First-principles data

When LaAlO3 (R-3c) is measured, the band gap is 5.6 eV (single crystal, optical measurement). Within DFT-HSE06, cubic perovskite LaAlO₃ is found to have a theoretical band gap of 4.88 eV.
Within DD-r2SCANH with spin-orbit coupling, SrSiP2 (C2/c) is found to have a theoretical band gap of 1.78 eV.
Within DFT-r2SCAN, orthorhombic K₂(NO₂)(NO₃) (Ima2) is found to have a theoretical band gap of 2.74 eV.
Within DFT-r2SCAN, Sr7Mn4O13 (P21/c) is found to have a theoretical band gap of 2.12 eV.
monoclinic TaNb₂Te₆ (C2/m) was studied in r2SCAN+rVV10, where its theoretical band gap equals 0.00 eV.
Within DFT-HSE06, trigonal SrMg₂F₆ (P3̄1m) is found to have a theoretical band gap of 9.38 eV.
Within DFT-r2SCAN, monoclinic CaCuSi₂ (P2₁/m) is found to have a theoretical band gap of 0.00 eV.
tetragonal Zr₈N₅ (P4̄m2) was studied in r2SCAN+rVV10, where its theoretical band gap equals 0.00 eV.
Within DFT-HSE06, monoclinic Zn₃In₂Te₆ (C2) is found to have a theoretical band gap of 1.78 eV.
Within G0W0 with spin-orbit coupling, cubic Zr₃WN₆ (Ia3̄) is found to have a theoretical band gap of 1.67 eV.
As measured, KNa2Sb (Fm-3m) has a band gap of 1.0 eV (cubic, AlCu2Mn type, p-type). cubic KNa₂Sb (Fm3̄m) was studied in DFT-HSE06, where its theoretical band gap equals 1.41 eV.
Experiment gives Ag2NiO2 (C2/m) a band gap of 0 eV (a metal, no gap). Ag2NiO2 (C2/m) was studied in r2SCAN+rVV10, where its theoretical band gap equals 0.00 eV.
Sn3S4 (C2/m) was studied in r2SCAN+rVV10, where its theoretical band gap equals 0.46 eV.
Within HSE06+D3, LiAlTeSe (Cc) is found to have a theoretical band gap of 3.17 eV.
Within DD-r2SCANH, triclinic Sc₄Ti₃O₁₂ (P1̄) is found to have a theoretical band gap of 5.01 eV.
Within HSE06+D3, cubic In₃AlAs₄ (P4̄3m) is found to have a theoretical band gap of 1.23 eV.
Within r2SCAN+rVV10, monoclinic HgCd₄Ga₂Se₈ (P2) is found to have a theoretical band gap of 0.99 eV.
triclinic Mg₄ZrN₄ (P1̄) was studied in r2SCANh, where its theoretical band gap equals 2.50 eV.
Within evGW0, spinel ZnGa₂O₄ (Fd3̄m) is found to have a theoretical band gap of 5.27 eV.
Zn3BeTe4 (I-42m) was studied in DFT-HSE06, where its theoretical band gap equals 2.72 eV.
triclinic RbSnTe₃ (P1̄) was studied in an optimally tuned hybrid with spin-orbit coupling, where its theoretical band gap equals 1.53 eV.
tetragonal MgCdZn₂Te₄ (I4̄2m) was studied in DD-r2SCANH with spin-orbit coupling, where its theoretical band gap equals 2.33 eV.
Within DFT-HSE06, tetragonal Ca₁₆Al₂₄Cr₃MoO₆₄ (I4̄) is found to have a theoretical band gap of 4.13 eV.
C14 Laves phase TiFe₂ (P6₃/mmc) was studied in DFT-r2SCAN, where its theoretical band gap equals 0.00 eV.
Zn7Sn(O2)8 (R-3) was studied in r2SCANh, where its theoretical band gap equals 2.79 eV.
monoclinic FeIn₃₁Te₁₆S₃₂ (Cm) was studied in DFT-HSE06, where its theoretical band gap equals 2.06 eV.
Within DFT-HSE06, La2CdO4 (Fd-3m) is found to have a theoretical band gap of 3.41 eV.
When Ho2O3 (Ia-3) is measured, the band gap is 5.42 eV. Within DFT-HSE06, B-type Ho₂O₃ (remark: 4f levels left out) is found to have a theoretical band gap of 5.63 eV.
Within DFT-HSE06, orthorhombic CaGa₂Se₄ (Fddd) is found to have a theoretical band gap of 3.04 eV.
Within DFT-r2SCAN, monoclinic Ta₁₈PdGe₁₁ (C2) is found to have a theoretical band gap of 0.00 eV.
monoclinic Bi₂MnSe₄ (C2/m) was studied in DFT-HSE06, where its theoretical band gap equals 1.46 eV.
In experiments on CdZnSe2 (alloy, F-43m), the band gap is 2.1 eV (experimental value quoted from Adachi's 2009 compilation). Within HSEsol, tetragonal CdZnSe₂ (P4̄m2) is found to have a theoretical band gap of 1.74 eV.